| Crystal | Symmetry | System | Method | Remark | Highest-frequency Γ mode without LO–TO splitting [cm^-1] | experiment |
|---|---|---|---|---|---|---|
| C2 Hf1 Si1 | P6₃mc, No. 186 | - | GGA-PBEsol | without LO-TO splitting | 814 | - |
| HfZrMoN3 | P3m1 | - | SevenNet-0 (machine-learned potential) | without LO-TO splitting | 481 | - |
| NiAs-type NiTe | - | (0001) biaxial strain, ε = -0.5% | GGA-PBEsol | without LO-TO splitting | 212 | - |
| SnGeTe2 | P4/mmm | +2% biaxial strain in the (100) plane, other dimensions held | GGA-PBEsol | without LO-TO splitting | 90 | - |
| fluorite HfH2 | Fm-3m | - | r²SCAN | without LO-TO splitting | 1288 | - |
| S1 Se1 Zn2 | P3m1, No. 156 | under an applied pressure of 3 GPa | GGA-PBE | without LO-TO splitting | 333 | - |
| O4 Ru1 Ti1 | P4̄2₁m, No. 113 | uniaxial strain ε = -0.5% along [001] | GGA-PBE | without LO-TO splitting | 701 | - |
| Ba1 Hf1 Ir6 Si4 | P6/mmm, No. 191 | - | MACE-MPA-0 (machine-learned potential) | without LO-TO splitting | 465 | - |
| Al1 K1 Te2 | I4/mcm, No. 140 | (001) biaxial strain, ε = -2% | GGA-PBEsol | without LO-TO splitting | 336 | - |
| Al2 N1 P1 | P4̄m2, No. 115 | - | r²SCAN | without LO-TO splitting | 621 | - |
| Al1 Ga2 Sb3 | Imm2, No. 44 | under an applied pressure of 6 GPa | PBE+D3(BJ) | without LO-TO splitting | 353 | - |
| Co1 Ni2 Pd1 | P4/mmm, No. 123 | - | GGA-PBE | without LO-TO splitting | 262 | - |
| Ag1 Hf2 | I4/mmm, No. 139 | - | r²SCAN | without LO-TO splitting | 162 | - |
| NbW3Se8 | P-6m2 | +1% biaxial strain in the (0001) plane | GFN1-xTB (tight binding) | without LO-TO splitting | 304 | - |
| Al1 In1 P2 | P4̄m2, No. 115 | (001) biaxial strain, ε = -1% | GGA-PBE | without LO-TO splitting | 405 | - |
| Hf1 S1 Se3 Sn1 | P3m1, No. 156 | - | PET-OMat-S+D3(BJ) (machine-learned potential) | without LO-TO splitting | 320 | - |
| chalcopyrite CuGaS2 | I-42d | started as I-42d | GGA-PBE | without LO-TO splitting | 337 | highest zone-centre phonon 372 cm⁻¹ (chalcopyrite, Raman spectroscopy) |
| B3 Ga3 Y1 | R3m, No. 160 | - | MACE-MPA-0 (machine-learned potential) | without LO-TO splitting | 927 | - |
| Ga1 In1 N2 | P3m1, No. 156 | -4.5% strain along the [11̄00] axis, no transverse cell relaxation | GFN1-xTB (tight binding) | without LO-TO splitting | 494 | - |
| In1 N3 Sc1 Y1 | P3m1, No. 156 | - | MACE-MPA-0 (machine-learned potential) | without LO-TO splitting | 545 | - |
| Al1 Cu2 Ga1 O4 | P3̄m1, No. 164 | - | SevenNet-l3i5 (machine-learned potential) | without LO-TO splitting | 760 | - |
| Ge1 Si2 | P3̄m1, No. 164 | (0001) biaxial strain, ε = +2% | GGA-PBEsol | without LO-TO splitting | 482 | - |
| Ni1 Pt1 Zr2 | P4/mmm, No. 123 | - | EAM (force field) | doubtful: it relaxed to a cell whose proportions differ from the given one's by over 8%; without LO-TO splitting | 210 | - |
| elpasolite Cs₂AgInCl₆ | - | - | GGA-PBE | without LO-TO splitting | 255 | highest zone-centre phonon 298 cm⁻¹ (powder, Raman spectroscopy) |
| Ga1 N1 | - | uniaxial strain ε = +1% along [11̄00] | PET-OMat-S (machine-learned potential) | without LO-TO splitting | 667 | unstrained Ga1 N1 (P63mc): highest zone-centre phonon 692 cm⁻¹ (300 K, inelastic x-ray scattering) |
| Cd2 Hg1 Se3 | I4̄m2, No. 119 | - | SevenNet-0 (machine-learned potential) | without LO-TO splitting | 169 | - |
| C1 Si7 | Amm2, No. 38 | - | r²SCAN | without LO-TO splitting | 630 | - |
| Al6 Cu3 Pt1 | Pm, No. 6 | - | PET-MAD-S 1.6 (machine-learned potential) | without LO-TO splitting | 393 | - |
| Hf3 Mg2 O8 | P6₃mc, No. 186 | - | SevenNet-l3i5 (machine-learned potential) | without LO-TO splitting | 653 | - |
| Mo5 N6 W1 | P3̄m1, No. 164 | - | PET-OMAD-S (machine-learned potential) | without LO-TO splitting | 631 | - |
| Te2 W1 | - | 2D form, +3% in-plane biaxial strain | Stillinger-Weber (force field) | without LO-TO splitting | 264 | - |
| rock-salt YBi | - | - | DFT-LDA | without LO-TO splitting | 152 | - |